Calculated properties

We ran rigid-ion Morse (force field) on SnSi2GeO8 (space group P2) (remark: doubtful: it relaxed to a cell whose proportions differ from the given one's by over 8%) and found that its bulk modulus B0 is 190 GPa.

We ran DFT (PBE) on a neutral Ta vacancy in TaSiC2 (space group R3m) (28-atom cell) and found that its density of electronic states g(E) within roughly 0.4 eV on either side of the Fermi level is 0.242 states/eV per atom.

We ran DFT (LDA) on calcite-type FeBO3 and found that its calculated largest spacing between adjacent energy levels near the Fermi level is 0.763 eV and its calculated energy gap between occupied and unoccupied states is 0.763 eV.

We ran PBE+D3(BJ)+SOC on zinc-blende MgSe(110) surface (space group F-43m) (slab thickness = 4.2 Å) and found that its electron affinity χ is 3.3 eV.

We ran hybrid DFT (HSE06) on YSc2N3(010) surface (space group Immm) (slab thickness = 7.0 Å) and found that its calculated bandgap is 1.3 eV.

When a neutral N interstitial in WMo2C3 (space group P-6m2) (24-atom cell) is calculated with DFT (r2SCAN), the largest displacement of a host atom is 0.568 Å.

When a 2D sheet of alpha-GeSe (space group Pnma) (layer count 1) is calculated with rev-vdW-DF2 (remark: doubtful), the effective mass of electrons is 0.19 m0.

We ran RPBE on bcc K(111) surface (slab thickness = 10.6 Å) and found that its density of electronic states g(E) within roughly 0.2 eV on either side of the Fermi level is 0.982 states/eV per atom.

When InAlO3 (space group P63/mmc) is calculated with HSE06@PBE, the calculated bandgap is 4.0 eV.

We ran optB88-vdW on indium replacing cadmium (In_Cd) in SrCdPI (space group Pmm2) (1 of 8 replaced) (remark: doubtful: it includes the strain energy of another functional's geometry) and found that its substitutional energy is 0.6 eV.

We ran PET-OMAD-S (machine-learned potential) on chalcopyrite AgInS2 (space group I-42d) and found that its V/N is 24 Å^3/atom. As measured, AgInS2 (I-42d) has a volume of 24.16 Å³/atom (diffraction).

When a neutral carbon-on-sulfur antisite defect (C_S) in Zr2CS MAX phase (32-atom simulation cell) is calculated with DFT (PBEsol), the density of electronic states g(E) within roughly 0.4 eV on either side of the Fermi level is 0.244 states/eV per atom.